Computed values

formula	space group	case	functional	remark	result	expt.
Fe5Co3	Im-3m, no. 229	+0.8% biaxial strain in the (001) plane	GGA-PBEsol	-	volume per atom 11.1 Å³ per atom	-
InHgO	P4/mmm, no. 123	-	GGA-PBE	-	N(E) within ~0.2 eV of EF 0.401 states/eV per atom	-
NbNiSi4	R-3m, no. 166	-	PET-OMat-S (machine-learned potential)	-	volume per atom 15.0 Å³ per atom	-
Hf3Al3C5	P63/mmc	at 6 GPa	SevenNet-0 (machine-learned potential)	-	volume per atom 11.7 Å³ per atom	-
Ti4Si3Ge	C2/m	-	GGA-PBEsol	-	theoretical band gap 0.00 eV	-
SnP	P-3m1, no. 164	-	DFT-LDA	-	formation energy 0.00 eV per atom	-
hcp Au	P63/mmc, no. 194	+1.6% biaxial strain in the (11-20) plane, other dimensions held	PBE+D3	without LO-TO splitting	highest optical phonon frequency at Γ 132 cm⁻¹	-
AgScO2	P3m1, no. 156	-	r2SCAN meta-GGA	-	volume per atom 15.3 Å³ per atom	-
TaVO4	Cmmm, no. 65	spins ferromagnetic	GGA-PBE	-	unit cell dimension a 6.617 angstrom; cell parameter along the b axis 6.742 angstrom; cell length c 3.036 angstrom; D_calc 7.256 g cm⁻³; nearest-neighbor distance averaged over all atoms 2.003 angstrom	-
Li4AgBr5	I4/mmm	at 2 GPa	GGA-PBEsol	-	hole effective mass mh* harmonically averaged over directions 0.469 m_e	-
GeSb2SeTe3	Imm2	-	GGA-PBE	-	formation energy -0.05 eV per atom	-
NaTiNBr	R3m, no. 160	+2% biaxial strain in the (11-20) plane	GGA-PBEsol	-	unit cell dimension a 3.349 angstrom; cell length c 20.44 angstrom; D_calc 4.191 g cm⁻³; nearest-neighbor distance averaged over all atoms 2.365 angstrom; shortest Na–neighbor distance in the first coordination shell 2.597 angstrom; distance from sodium to the furthest atom in its first coordination sphere 2.641 angstrom	-
HgMnSSe	R3m, no. 160	on the lattice of CdMnSSe	GGA-PBEsol	-	net spin moment 0.00 Bohr magnetons per atom	-
α-cristobalite GeO2	-	+0.5% uniaxial strain along [110]	PBE0@PBE	-	theoretical band gap 6.07 eV	unstrained GeO2 (rutile, P42/mnm): optical gap 5.35 eV (direct-allowed transition)
rutile TiO2	P42/mnm, no. 136	+2% uniaxial strain along [001], other dimensions held	GGA-PBE	-	softest optical mode frequency at q = 0 (negative if unstable) -159.8 cm⁻¹; average ε∞ 8.089; directionally averaged long-wavelength refractive index 2.844	unstrained TiO2 (rutile, P42/mnm): electronic permittivity 7.37 (weighted mean over directions), refractive index 2.6 (single crystal, at 1000 nm)
Ti2NbVO8	Cmm2, no. 35	at 12 GPa	RPBE	-	N(E) within ~0.4 eV of EF 0.374 states/eV per atom; spin polarization around the Fermi energy 76.86 %; maximum local spin moment 1.419 μB	-
MgZnGe4O10	Amm2	-	SevenNet-0 (machine-learned potential)	-	formation energy -1.75 eV per atom	-
HfZrCN	P4/mmm	-	PET-OMAD-S (machine-learned potential)	-	C44 130.4 GPa; Poisson's ratio (Voigt–Reuss–Hill average) 0.223; vL (polycrystal) 6.645 km s⁻¹; S-wave velocity of the polycrystalline material 3.968 km s⁻¹; ΘD (elastic) 570.9 K	-
CuCo2O3	I4/mmm, no. 139	-	GGA-PBE	not the ground state	net spin moment 0.95 Bohr magnetons per atom	-
SnSiO4	C2, no. 5	+1.6% uniaxial strain along [010]	GGA-PBEsol	-	theoretical band gap 2.97 eV	-
CaF2-type CoSi2	-	-1.5% biaxial strain in the (111) plane	PET-OMAD-S (machine-learned potential)	-	volume per atom 12.3 Å³ per atom	unstrained CoSi2 (Fm-3m): volume 12.87 Å³/atom (diffraction)
CuGaO2	P63/mmc, no. 194	on the lattice of CuInO2	GGA-PBEsol	-	softest optical mode frequency at q = 0 (negative if unstable) 51.11 cm⁻¹	-
CoAgTe4	P2/m, no. 10	-	rev-vdW-DF2	-	volume per atom 24.8 Å³ per atom	-
GeSi7	P-43m, no. 215	-	SevenNet-0 (machine-learned potential)	-	formation energy 0.00 eV per atom	-